When Ag<sub>3</sub>PO<sub>4</sub> (silver phosphate) [P-43n] ((001) biaxial strain, ε<sub>∥</sub> = +2.25%, ε<sub>⊥</sub> = 0) is calculated with DFT-HSE06, the calculated E<sub>gap</sub> is 1.76 eV.

When the Zn-Ga-Al compound Zn<sub>2</sub>GaAl [C2/m] ((001) biaxial strain, ε<sub>∥</sub> = +2.4%, ε<sub>⊥</sub> = 0) is calculated with DFT-r2SCAN, the average in-plane stress (σ<sub>xx</sub> + σ<sub>yy</sub>)/2 (tensile > 0) is 4.260 GPa.

We ran LAK on Ga<sub>5</sub>N<sub>3</sub>O<sub>3</sub> [Pmm2] and found that its calculated minimum direct energy gap is 2.359 eV.

When thallium ytterbium sulfide (TlYbS<sub>2</sub>) [P6<sub>3</sub>/mmc] is calculated with DFT-HSE06, the density is 7.282 g/cm³, the avg. NN distance r<sub>NN</sub> is 2.832 Å, the unit-cell parameter a is 3.929 Å, the lattice parameter c is 15.06 Å and the average distance from the Tl site to its 6 nearest neighbors is 3.235 Å. When it is measured, a = 3.945, c = 15.277 Å (hexagonal beta-RbScO2 type, single crystal, 273 K, single-crystal X-ray diffraction).

We ran DFT-r2SCAN on cesium lanthanum cadmium telluride (CsLaCdTe<sub>3</sub>) [Cmcm] (+0.75% uniaxial deformation along [100]) and found that its strain energy per atom is 0.240 meV/atom and its uniaxial stress (tension positive) is 0.281 GPa.

We ran DFT-PBEsol on LiIrSi2O6 [R3] and found that its conduction-band effective mass is 0.67 m_0.

When B5PN2Sb2 [Imm2] is calculated with PET-OMAD-S (machine-learned potential), the atomic volume is 11.3 Å³/atom.

We ran DFT-PBEsol on the V-Co-Ga compound VCo<sub>4</sub>Ga<sub>3</sub> [Cmcm] (under an applied pressure of 5 GPa) and found that its distance from vanadium to the furthest atom in its first coordination sphere is 2.460 Å and its change in cell volume is -2.230 %.

We ran PET-MAD-S 1.6 (machine-learned potential) on Ti6Sn2As [P-62m] and found that its K<sub>0</sub> is 114 GPa.

When Li2FeBr5 [Cm] is calculated with DFT-PBEsol (remark: doubtful: the gap is so narrow that the bands may be inverted), the hole effective mass m<sub>h</sub>* harmonically averaged over directions is 1.851 m_0.

When C<sub>10</sub>H<sub>20</sub>N<sub>6</sub>NiO<sub>8</sub>S<sub>2</sub> [P-1] (under an applied pressure of 1 GPa) is calculated with r2SCAN+D3(BJ), the atomic volume is 8.6 Å³/atom. Measurements on C10H20N6NiO8S2 (P-1) at ambient pressure find a volume of 9.36 Å³/atom (293 K, diffraction).

We ran DFT-PBEsol on La3Li2Sn2 [Immm] (-1.2% biaxial strain in the (001) plane) and found that its calculated E<sub>gap</sub> is 0.00 eV.

When scandium sulfide (ScS<sub>4</sub>) [P4/mcc] is calculated with DFT-HSE06 (remark: doubtful: it includes the strain energy of another functional's geometry), the ΔE<sub>f</sub> is -0.80 eV/atom.

We ran DFT-HSE06 on titanium telluride (Ti<sub>3</sub>Te<sub>4</sub>) [P6<sub>3</sub>/m] and found that its atomic volume is 25.9 Å³/atom.

When GaIn<sub>4</sub>As<sub>2</sub>Sb<sub>3</sub> [I-4m2] (+3% [100] uniaxial strain, lateral dimensions fixed) is calculated with DFT-r2SCAN, the avg. NN distance r<sub>NN</sub> is 2.728 Å, the min. Ga–1NN distance is 2.573 Å and the distance from gallium to the furthest atom in its first coordination sphere is 2.611 Å.

We ran DFT-r2SCAN on manganese cobalt silicide (Mn<sub>2</sub>CoSi) [I4/mmm] (remark: doubtful) and found that its softest optical mode frequency at q = 0 (negative if unstable) is 172.5 1/cm.

When scandium gallium aluminum nitride (Sc<sub>3</sub>Ga<sub>2</sub>Al<sub>3</sub>N<sub>8</sub>) [Cmm2] is calculated with DFT-r2SCAN (remark: doubtful), the hole effective mass m<sub>h</sub>* harmonically averaged over directions is 2.156 m_0.

When LaNi2Ga [P63/mmc] is calculated with DFT-PBEsol, the C33 is 124.4 GPa, the C44 is 24.70 GPa, the Poisson's ratio from the Hill-averaged bulk and shear moduli is 0.323, the longitudinal sound velocity v<sub>l</sub> (polycrystalline) is 4.307 km/s, the polycrystalline shear wave velocity is 2.203 km/s and the Debye temperature from elastic wave velocities is 282.1 K.

When the Ti-Nb-Pb compound Ti<sub>3</sub>Nb<sub>3</sub>Pb<sub>2</sub> [R32] is calculated with MS0, the reflectance (589 nm) is 56.74 %, the index of refraction at 589 nm is 3.172, the k at 589 nm is 3.453, the index of refraction at 193 nm is 1.873 and the k at 193 nm is 2.384.

When WAl5 [R32] is calculated with DFT-r2SCAN, the unit-cell parameter a is 4.893 Å, the lattice parameter c is 13.13 Å, the density is 5.835 g/cm³, the avg. NN distance r<sub>NN</sub> is 2.712 Å, the min. W–1NN distance is 2.716 Å and the distance from tungsten to the furthest atom in its first coordination sphere is 2.825 Å. Measurements on WAl5 (δ, hexagonal MoAl5-type) find a density of 5.71 g/cm³ (X-ray).

We ran TPSS on the Ba-Sn compound BaSn [Cmcm] (remark: doubtful: it includes the strain energy of another functional's geometry) and found that its ΔE relative to P63/mmc is -223.8 meV/atom.

We ran DFT (LDA) on the Ta-Rh compound TaRh [P4/nmm] (remark: doubtful: it includes the strain energy of another functional's geometry) and found that its ΔE<sub>f</sub> is -0.38 eV/atom.

When the La-Ag-Au-Ga compound La<sub>2</sub>AgAuGa<sub>4</sub> [Amm2] is calculated with DFT-r2SCAN, the unit-cell parameter a is 6.708 Å, the length of lattice vector b is 4.757 Å, the lattice parameter c is 10.61 Å, the density is 8.453 g/cm³ and the avg. NN distance r<sub>NN</sub> is 2.787 Å.

When cubic calcium ruthenium trioxide [Pm-3m] is calculated with DFT-PBEsol (remark: doubtful), the ΔE<sub>f</sub> is -1.75 eV/atom.

When beryllium zinc selenide (BeZnSe<sub>2</sub>) [Pmc2<sub>1</sub>] is calculated with LMBJ (remark: doubtful), the conduction-band effective mass is 0.24 m_0.

When Rb2GeBr3Cl2I [P1] is calculated with PET-MAD-S 1.6 (machine-learned potential), the Hill shear modulus is 4.94 GPa, the VRH Young's modulus is 13.14 GPa, the highest phonon frequency at q = 0 for the cell used in the calculation is 286.6 1/cm, the energy per atom referenced to the Cm-ordered phase with 60% unlike pairs is -0.979 meV/atom, the Poisson's ratio from the Hill-averaged bulk and shear moduli is 0.331 and the longitudinal sound velocity v<sub>l</sub> (polycrystalline) is 2.257 km/s.

We ran DFT-r2SCAN on Ga<sub>4</sub>Se<sub>3</sub>S [P6<sub>3</sub>mc] (-2.4% uniaxial deformation along [1-100]) and found that its conduction-band effective mass is 0.43 m_0.

We ran DFT-HSE06 on HgZn<sub>4</sub>S<sub>3</sub>Se<sub>2</sub> [Imm2] and found that its calculated minimum direct energy gap is 1.840 eV, its Hill shear modulus is 27.99 GPa, its VRH Young's modulus is 73.64 GPa, its Poisson's ratio from the Hill-averaged bulk and shear moduli is 0.315, its longitudinal sound velocity v<sub>l</sub> (polycrystalline) is 4.413 km/s and its polycrystalline shear wave velocity is 2.292 km/s.

When YAuOS [Cmme] is calculated with DFT-HSE06, the ΔE<sub>f</sub> is -2.08 eV/atom.

We ran HISS on FeCo4Mn8 [C2/m] (at 8 GPa) and found that its calculated E<sub>gap</sub> is 0.00 eV.

When Zr<sub>6</sub>C<sub>2</sub>O [P4<sub>2</sub>/mnm] is calculated with DFT-r2SCAN, the atomic volume is 16.7 Å³/atom.

We ran DFT-HSE06 on the Zr-Fe-Cu compound Zr<sub>4</sub>FeCu<sub>3</sub> [P4/mmm] and found that its atomic volume is 17.5 Å³/atom.